| Crystal | Space group | System | Functional | Remark | E_form [eV/atom] | experiment |
|---|---|---|---|---|---|---|
| Y3As2Bi | P-3m1, No. 164 | ordered, space group P3m1, 33% unlike pairs | LAK | doubtful: it includes the strain energy of another functional's geometry | -1.4 | - |
| scheelite-type BaWO4 | - | - | HSE06 | - | -2.7 | formation enthalpy -1703 kJ/mol (298 K) |
| HfZr2PdNi3P4 | Pm, No. 6 | - | BEEF-vdW | doubtful: it includes the strain energy of another functional's geometry | -0.9 | - |
| Fe3Sn2 | R-3m, No. 166 | - | MS0 | doubtful: it includes the strain energy of another functional's geometry | -0.1 | - |
| Pd2AgCu3 | I4/mmm | - | GGA-PBEsol | - | -0.1 | - |
| CdI2-type SnSe2 | - | - | r²SCAN | doubtful: it includes the strain energy of another functional's geometry | -0.4 | formation enthalpy -124.7 kJ/mol (298 K) |
| WCo6Al5 | Cmmm, No. 65 | magnetic ordering: ferromagnetic | r²SCAN | doubtful: it includes the strain energy of another functional's geometry | -0.5 | - |
| Sr2Ca2Sn3GeN4 | Pm | - | LDA | doubtful: it includes the strain energy of another functional's geometry | -0.9 | - |
| Cd5SnSe4Te2 | Pmm2 | - | r²SCAN | - | -0.3 | - |
| HfWSe4 | P2/m, No. 10 | - | LAK | doubtful: it includes the strain energy of another functional's geometry | -0.7 | - |
| ordered Mo1.5W0.5TiC3 | P-3m1, No. 164 | - | GGA-PBEsol | - | -0.3 | - |
| L12-ordered Cu3Ag | - | - | HSE06 | - | 0.1 | - |
| Hf4CuAg3Ge8 | I-42m, No. 121 | - | PET-OMat-S (machine-learned potential) | - | -0.3 | - |
| GeHf4C4Sn | I-4 | - | r²SCAN | - | -0.1 | - |
| Sr2SnSb2 | Immm, No. 71 | - | PET-OMAD-S (machine-learned potential) | - | -0.8 | - |
| MnTe2 | P63mc, No. 186 | - | rev-vdW-DF2 | - | -0.2 | MnTe2 (Pa-3): formation enthalpy -0.431 eV per atom (at 298 K, from electromotive forces at 300–450 K) |